First-principles data

In4Se3S (P3m1)
functional: rev-vdW-DF2
formation energy: -0.5 eV per atom

In6P5As (C222), -2.4% biaxial strain in the (001) plane, other dimensions held
functional: GFN1-xTB (tight binding)
remark: without LO-TO splitting
highest zone-center phonon frequency: 375 cm⁻¹

SnMo₂WTe₈, atomically thin sheet, +2.25% in-plane uniaxial strain perpendicular to the shortest lattice vector
functional: LDA
remark: doubtful
work function: 4.8 eV

SnCdO₂, atomically thin sheet, using the PbSnO₂ cell parameters
functional: PBE
electron affinity: 3.2 eV

AgNbZrLi (Pmm2), biaxial ε_∥ = -1%, (100) plane
functional: optB88-vdW
density of states within about 0.2 eV of the Fermi level: 0.921 states/eV per atom

PbAl2ZrSe6 (I-42m), on the lattice of BaAl2ZrSe6
functional: LDA
theoretical band gap: 0.0 eV

BN (P63/mmc), +0.5% biaxial strain in the (0001) plane
functional: rVV10
lowest optical phonon at the zone centre (negative if imaginary): 35.79 cm⁻¹

ZnMnO₂ (P3m1), (101̄1)-layered antiferromagnetic order
functional: PBE+U
remark: doubtful: it includes the strain energy of another functional's geometry
energy relative to the ferromagnetic start: -10.41 meV per Mn atom

WZrGe₂ (Immm)
functional: PET-OMat-S (machine-learned potential)
lowest optical phonon at the zone centre (negative if imaginary): -77.07 cm⁻¹

ordered Al₀.₇₅Ga₀.₂₅Sb₀.₅As₀.₅ (Cmm2), biaxial ε_∥ = +3.6%, (001) plane
functional: LDA
volume: 26 Å³ per atom

LuRbAsI (R3m), under 1 GPa
functional: SCAN
volume: 33 Å³ per atom

ordered ZnS₀.₈Te₀.₂ (I4̄m2), biaxial ε_∥ = +1%, (001) plane
functional: PBEsol
energy relative to the unstrained cell: 0.952 meV/atom
mean in-plane stress, positive in tension: 0.830 GPa

tetragonal hafnium oxide
functional: B3LYP
theoretical smallest direct gap: 6.738 eV
measured: HfO2 (phase not stated): smallest direct gap 5.9 eV

ordered Hf₀.₄Ti₀.₆N (R3̄m), biaxial ε_∥ = +2%, (0001) plane
functional: RPBE
density of states within about 0.2 eV of the Fermi level: 0.398 states/eV per atom

Al₃NPAs (P3m1)
functional: PET-OMAD-S (machine-learned potential)
shear modulus (Hill average): 36.09 GPa
Young's modulus (Hill average): 95.60 GPa
elastic constant C11: 127.6 GPa
elastic constant C12: 66.44 GPa
elastic constant C13: 58.46 GPa
elastic constant C33: 208.4 GPa

SnSb₂S₂Te₂ (R3m)
functional: HSE06
remark: doubtful: the step to a band edge, which was taken from another method's bands, may not hold here
theoretical band gap: 0.3 eV

LiBaGaP2 (I-4m2), +1% uniaxial strain along [001]
functional: PBE+D3
volume: 21 Å³ per atom

ordered K₀.₅Na₀.₅MnF₃ (P2₁/m)
functional: r2SCAN
net magnetic moment: 0.0 μB per atom

ordered Mg₀.₅Cd₀.₅Te (R3m), biaxial ε_∥ = -1%, (0001) plane
functional: GLLB-SC
mean electron effective mass: 0.15 electron masses

ordered InP₀.₅As₀.₅ (P3m1), -1% [0001] uniaxial strain
functional: PET-OMat-S (machine-learned potential)
lowest optical phonon at the zone centre (negative if imaginary): 44.57 cm⁻¹

LiCuS (P63/mmc), +2% biaxial strain in the (0001) plane
functional: PBE+D3
theoretical band gap: 0.8 eV
measured: LiCuS (phase not stated): optical gap 2.5 eV (forbidden direct transition assumed, sputtered film, optical transmission and reflection)

ordered In₀.₅Ga₀.₅ (Pm3̄m)
functional: PBE
volume: 23 Å³ per atom

LaRu2Ge2 (I4/mmm), +2% biaxial strain in the (110) plane, other dimensions held
functional: SCAN
density of states within about 0.2 eV of the Fermi level: 0.434 states/eV per atom

cubic PbHfO3 (Pm-3m), started as Pmmm
functional: AM05
remark: doubtful: it includes the strain energy of another functional's geometry
energy relative to the Pm-3m structure: -0.01 meV/atom

L12 MnPt3 (Pm-3m)
functional: LDA
net magnetic moment: 1.0 μB per atom
measured: saturation moment per atom 1.01 μB

AuPtFe₆ (P4/mmm)
functional: EAM (force field)
shear modulus (Hill average): 40.86 GPa
Young's modulus (Hill average): 112.1 GPa
elastic constant C11: 165.7 GPa
elastic constant C12: 133.6 GPa
elastic constant C13: 135.6 GPa
elastic constant C33: 164.9 GPa

Pb2TiSnO6 (P4mm), +1% uniaxial strain along [001]
functional: PBEsol
energy relative to the unstrained cell: 0.158 meV/atom
uniaxial stress, positive in tension: 0.546 GPa

ordered Mg₀.₂₅Zn₀.₇₅O (R3m), -3% [11̄00] uniaxial strain
functional: PBEsol
remark: doubtful: the differences between the cells may be largely numerical noise or rounding
mean electron effective mass: 0.19 electron masses

ScAuGe (P4222)
functional: PBE
volume: 22 Å³ per atom
measured: ScAuGe (P63mc): volume 18.34 Å³/atom (diffraction)

Bi₅Sb₃Se₁₂ (Pm), +1.8% shear, axes [100] and [010]
functional: PBE+D3(BJ)
remark: doubtful: the k-points may have missed a band edge, or a crossing of bands
mean electron effective mass: 0.60 electron masses

WCu₂ZnO₄ (P4/mmm)
functional: vdW-DF-C09
volume: 10 Å³ per atom

InCu₂ScO₄ (C2/m), +1% [001] uniaxial strain
functional: PBEsol
mean electron effective mass: 0.51 electron masses